DFT results

MnAgAs [P4/nmm]; r2SCAN+rVV10; crystallographic density Dx 6.96 g/cc; cohesive energy 3.44 eV atom⁻¹
TiMoB2O8 [I-4m2]; DFT-r2SCAN (remark: without LO-TO splitting); highest optical phonon frequency at Γ 1015 cm-1
LiH [P63/mmc]; DFT-HSE06; calculated smallest valence-to-conduction band separation at the same k-point 5.99 eV
rock-salt NbC [Fm-3m]; r2SCAN, at 300 K with vibrations; mean atomic volume at T = 300 K (r²SCAN, lattice vibrations included) 11.36 Å^3/atom; vs lab value: volume 11.16 Å³/atom (diffraction)
Ca2MgCd3 [P63/mmc]; DFT-r2SCAN; net spin moment 0.00 Bohr magnetons per atom
SmH3 [I4/mmm], temperature: 600, doping: 20; a constant relaxation time in r2SCAN with spin-orbit coupling; thermopower at 600 K for electron doping of 10²⁰ cm⁻³ within the constant scattering time approximation -191 μV/K; constant-relaxation-time thermoelectric power for 10²⁰ holes/cm³ at 600 K 144 μV/K
CsRbBr5Cl [Pmn21]; r2SCAN+rVV10; E_form -1.14 eV atom⁻¹
CaLuPd2 [Fm-3m]; DFT-r2SCAN; net spin moment 0.00 Bohr magnetons per atom
AlGe2Br4F3 [P-6m2]; rev-vdW-DF2; atomic volume 23.9 Å^3/atom
ScZr2Ga2 [P4/mbm]; DFT-r2SCAN; atomic volume 20.0 Å^3/atom
K2Tl2V2O7 [P-3m1]; DFT-HSE06; calculated energy band gap 3.17 eV
CdHSI [Pmn21]; optB86b-vdW; E_form -0.42 eV atom⁻¹
Li3NbOCl5 [P2/m]; r2SCAN+rVV10; atomic volume 18.4 Å^3/atom
rhombohedral KNbO3; DFT-r2SCAN; low-frequency dielectric constant 33.7; vs lab value: KNbO3 (Amm2): static permittivity 700 (293 K, approximate value)
Rb2GeIBr3 [Cm]; r2SCAN, of the electrons alone, at long wavelengths; n 2.024; birefringence 0.237
SrSnSe2 [Cc]; optB86b-vdW; net spin moment 0.00 Bohr magnetons per atom